Q: What does r²SCAN+U give for MgV2(AsO4)2F2 in P1?
A: The bulk modulus is 79 GPa.

Q: What does DFT-r2SCAN give for Sc3TlB in Pm-3m?
A: The total magnetic moment per atom is 0.00 Bohr magnetons per atom.

Task: estimate the DFT-r2SCAN result for B4Mo3 in Immm, no. 71.
Answer: cell volume per atom 9.6 A^3/atom

Q: What does DFT-r2SCAN give for AgAu4In in C2/m, no. 12?
A: The shear elastic modulus is 17 GPa and the elastic modulus is 50 GPa.

Task: estimate the DFT-r2SCAN result for lithium ditungstate in P-1, no. 2.
Answer: cell volume per atom 12.4 A^3/atom
Experimentally, it has a volume of 12.26 Å³/atom (diffraction).

Task: estimate the DFT-r2SCAN result for ZrCuSiAs-type AsLaMnO.
Answer: ΔE_f -2.20 eV atom⁻¹

Q: What does DFT-r2SCAN give for AsAuO4 in C2/c, no. 15?
A: The ΔE_f is -0.79 eV atom⁻¹.

Q: What does DFT-HSE06 give for Cd5SeTe4 in P3m1, no. 156?
A: The calculated bandgap energy is 1.17 eV.
In the lab, Cd5SeTe4 (alloy, F-43m) shows a band gap of 1.43 eV (photoluminescence).

Task: estimate the G0W0 with spin-orbit coupling result for InScTe3 in Cmc21, no. 36.
Answer: calculated bandgap energy 1.44 eV

Q: What does r²SCAN+rVV10 give for Sn3SrTe4 in R-3m, no. 166 (temperature: 300)?
A: The κ_ph ∥ c (300 K, BTE, r2SCAN) is 0.86 W m-1 K-1.

Task: estimate the strained cells' levels (r²SCAN, without spin-orbit coupling) result for Ba2CF2N2 in Cmce, no. 64 (temperature: 900, bands: hse06, carriers: holes, doping: 19).
Answer: deformation potential E_def of the valence band 2.4 eV

Q: What does r²SCAN+rVV10 give for the (103) surface plane of As2STb3 in Immm, no. 71?
A: The E_surf is 0.91 J/m2.

Q: What does r²SCAN+rVV10 give for the (20-1) surface plane of Ag4Se5Te in Pm, no. 6?
A: The E_surf is 0.44 J/m2.

Q: What does DFT-PBEsol give for zinc-blende indium bismuthide?
A: The shear elastic modulus is 14 GPa and the elastic modulus is 38 GPa.

Q: What does DFT-r2SCAN give for the (110) surface plane of Co2SiZn in P4/mmm, no. 123?
A: The electron work function is 4.84 eV.

Q: What does r²SCAN, with independent particles give for Bi4STe2 in R-3m, no. 166 (gap: HSE06, wavelength: 193, period: 100, width: 30, height: 150)?
A: The n_film(193 nm) is 0.83 and the extinction coefficient κ of the film at a wavelength of 193 nm is 1.19.